Compound, Symmetry, System, Functional, Remark, Result, experiment
orthorhombic Lu₂SeS₂, "Immm, no. 71", -, perturbation theory (r²SCAN), -, optical dielectric constant (AMSET input) 6.0, -
Ba3OTe, Pm-3m, -, "Eliashberg theory (on r²SCAN's linear response, with PBEsol's spin-orbit correction)", -, "Sommerfeld constant from r2SCAN with any spin-orbit coupling correction included 14.30 mJ/(mol K²); anisotropic Eliashberg Tc with the r2SCAN functional (incl. SOC correction, if any) 2.4 K; λe-ph 0.71; isotropic Eliashberg Tc 2.3 K; spread of the SC gap Δ(k) over the FS (r2SCAN, incl. any SOC correction) 33 %; clean-limit London penetration depth (r2SCAN, with any spin-orbit correction) 55 nm", -
rhombohedral Ba₂IrGe, "R3m, no. 160", -, "the Boltzmann equation for a metal (r²SCAN, scaled by Ziman's formula, with PBEsol's spin-orbit correction)", -, "phonon-limited resistivity at 77 K from the Ziman formula (r2SCAN, including any spin-orbit correction) 19.33 μΩ-cm", -
orthorhombic Dy₂Ru₃Ga₉, "Cmcm, no. 63", -, "r²SCAN, from the optical spectrum", -, intraband plasma frequency 2.44 eV, -
Hf5TaFe6, Cmmm, -, DFT-r2SCAN, -, theoretical energy gap 0.00 eV, -
(112̄0)-oriented trigonal ordered CdTe₀.₈S₀.₂ surface, "P3m1, no. 156", -, r²SCAN+rVV10, -, surface energy per unit area 0.31 J/m2, -
orthorhombic ordered Sn₀.₅Ge₀.₅O₂, "Cmmm, no. 65", -, DFT-r2SCAN, -, "phonon thermal conductivity κph in the direction where it is highest, from the Boltzmann equation with r2SCAN at 300 K 38.52 W m-1 K-1", -
cubic Cr₄SiS₈, "F4̄3m, no. 216", -, DFT-r2SCAN, -, cell volume per atom 18.1 Å³ per atom, -
TiTa4Nb4, I4/mmm, -, DFT-r2SCAN, -, cell volume per atom 17.9 Å³ per atom, -
hexagonal InTe, "P6₃/mmc, no. 194", -, "AMSET without the carriers' screening of phonons (r²SCAN's bands fitted to HSE06's, with spin-orbit coupling)", -, "Fröhlich scattering fraction for holes in the impurity-free crystal at 300 K 93 %; p-type power factor anisotropy at 300 K (AMSET, best-axis peak over worst-axis value at the same doping) 5.3; p-type PF_max (AMSET, best axis, 300 K) 13.5 μW/(cm K²); σ (p = 10¹⁹ cm⁻³, 300 K, AMSET) 176 S/cm; hole mobility at p = 10¹⁹ cm⁻³ and 300 K (AMSET) 110 cm² V⁻¹ s⁻¹", -
orthorhombic BaY₂ZnO₅, "Pnma, no. 62", -, r²SCAN+rVV10, -, E_form -3.23 eV per atom, -
Hg2SiSe4, I-42m, -, r²SCAN+rVV10, -, theoretical Eg^dir 1.17 eV, -
m-LaVO₄, -, -, DFT-HSE06, -, theoretical energy gap 5.15 eV, "band gap 3.5 eV (monoclinic monazite, powder)"
SnSb3, R-3m, -, "r²SCAN+rVV10, for the best-conducting or the mean polarisation", above a zero of ε1 at 0.29 eV that is too damped to count, lowest plasmon resonance energy (max-conductivity or avg. polarization) 15.00 eV, -
tetragonal ScTiSn, "P4/nmm, no. 129", -, DFT-r2SCAN, -, crystal density 5.41 g/cc; energy above the convex hull of competing phases -7 meV per atom; E_coh per atom 4.58 eV per atom; density of states at the Fermi level 0.63 per eV per atom, -
chalcopyrite LiGaTe₂, -, "gap: G0W0, wavelength: 248, period: 100, width: 30, height: 150", "Meep, on r²SCAN with the gap of G0W0@r²SCAN", -, wire-grid polarisation extinction ratio for 248 nm light 45.5 dB; TM transmittance of the wire-grid polarizer at 248 nm 40 %, -